Simulation summary

| compound | space group | system | functional | remark | result | experiment |
|---|---|---|---|---|---|---|
| wolframite NiWO4 | - | (100) biaxial strain, ε = -3% | vdW-DF2 | not the ground state | largest local spin magnetic moment μ_spin 1.564 μB; total energy per atom referenced to zero strain 17.05 meV atom⁻¹; ⟨σ∥⟩ (tension positive) -7.828 GPa | NiWO4 (P2/c): ordered moment = 2.25 μB (for Ni, by neutron diffraction, on a single crystal) |
| Sc2GeMoO8 | I-4 | - | DFT-r2SCAN | - | volume 10.5 Å³/atom | - |
| LaTlSSe | R3m | - | TASK | - | calculated bandgap energy 3.12 eV | - |
| wurtzite MgSe | - | - | DFT-PBEsol | - | volume 26.1 Å³/atom | - |
| OsPdBi | F-43m | - | optB88-vdW | - | c44 21.32 GPa; νH 0.448; isotropic aggregate VP 3.267 km s⁻¹; speed of sound (shear waves, polycrystal) 1.002 km s⁻¹; θD from the mean sound velocity 122.3 K | - |
| VMn2Al | Fm-3m | - | BLYP | doubtful: it includes the strain energy of another functional's geometry | ΔHf -0.28 eV per atom | - |
| W2Ru3Ir3 | P-6m2 | - | DFT-r2SCAN | - | lattice parameter a 5.479 Å; lattice constant c 4.373 Å; ρ_calc 18.22 g/cm^3; mean NN distance 2.696 Å | - |
| Na2YScS4 | P2/m | - | DFT-HSE06 | - | speed of sound (shear waves, polycrystal) 3.380 km s⁻¹; θD from the mean sound velocity 401.2 K | - |
| Ti3MoIr2 | Cmmm | +0.5% biaxial strain in the (001) plane | r2SCAN+SOC | - | DOS near EF (about ±0.2 eV) 0.354 states/eV per atom; total energy per atom referenced to zero strain 0.832 meV atom⁻¹; ⟨σ∥⟩ (tension positive) 1.893 GPa | - |
| Hf2Zr2CN3 | Pmmm | - | DFT-PBEsol | - | volume 11.8 Å³/atom | - |
| TiCoSi | Pnma | - | DFT-PBEsol | - | θD from the mean sound velocity 606.9 K | - |
| In3GaP2Sb2 | Cm | at 1 GPa | MACE-MPA-0 (machine-learned potential) | - | volume 28.9 Å³/atom | - |